First-principles data

AsSb3Se3Te3 (Cm), at 4 GPa by PBE+D3(BJ) => unit cell dimension a 14.11 Å, b-axis lattice constant 3.955 Å, unit-cell parameter c 9.164 Å, density ρ 6.890 g/cc, mean nearest-neighbour distance 2.703 Å, shortest As–neighbor distance in the first coordination shell 2.566 Å
H2ZrTeO6 (R-3) by DFT (PBE) => volume 9.4 Å³/atom
YScGaN3 (Imm2) by GLLB-SC => m_e* 0.43 m₀
layered perovskite Sr2MoO4 (I4/mmm), +0.8% biaxial strain in the (100) plane by SevenNet-l3i5 (machine-learned potential) => volume 15.2 Å³/atom
VTaSe4 (Cmmm), [001] axis strained uniaxially by +0.75% by DFT (PBE) => unit cell dimension a 8.642 Å, b-axis lattice constant 8.844 Å, unit-cell parameter c 3.598 Å, density ρ 6.615 g/cc, mean nearest-neighbour distance 2.518 Å, shortest V–neighbor distance in the first coordination shell 2.479 Å
MnPdNiGe (F-43m) by PET-OMat-S (machine-learned potential) (remark: without LO-TO splitting) => maximum zone-center phonon frequency (no LO-TO splitting) 211 cm^-1
ZB InP by DFT (PBEsol) (remark: without LO-TO splitting) => maximum zone-center phonon frequency (no LO-TO splitting) 296 cm^-1 [experiment: highest zone-centre phonon = 306.9 cm⁻¹ (zinc blende (B3), confocal micro-Raman)]
ZrSnAs2I2 (P2/m), biaxially strained by +1% in the (100) plane by PBE+D3(BJ) => unit cell dimension a 6.514 Å, b-axis lattice constant 3.939 Å, unit-cell parameter c 6.963 Å, density ρ 5.704 g/cc, mean nearest-neighbour distance 2.765 Å, shortest Zr–neighbor distance in the first coordination shell 2.725 Å
Pb2HfSnO6 (P4/mmm) by DFT-LDA (remark: doubtful: it includes the strain energy of another functional's geometry) => ΔE_f -2.30 eV per atom
ordered SnS1.5Se0.5 (P3m1) by PBEsol+D3(BJ) => volume 21.8 Å³/atom
ordered PbTe0.75Se0.25 (P-43m) by DFT-LDA => calculated band gap 0.19 eV
LaIrP (I41md), biaxially strained by -0.75% in the (110) plane by SCAN => DOS within ~0.2 eV of E_F 0.640 states/eV per atom
hexagonal FeTe, Pnma starting geometry by DFT (PBEsol) => volume 17.3 Å³/atom [experiment: volume = 17.67 Å³/atom (diffraction)]
PbMgSe2 (P-6m2) by DFT-LDA => volume 30.8 Å³/atom
Co3PtSi4 (R3) by SevenNet-l3i5 (machine-learned potential) => elastic stiffness c44 41.24 GPa
Sc2AlN3 (I4/mmm), [110] axis strained uniaxially by +3% by DFT (PBE) (remark: without LO-TO splitting) => maximum zone-center phonon frequency (no LO-TO splitting) 707 cm^-1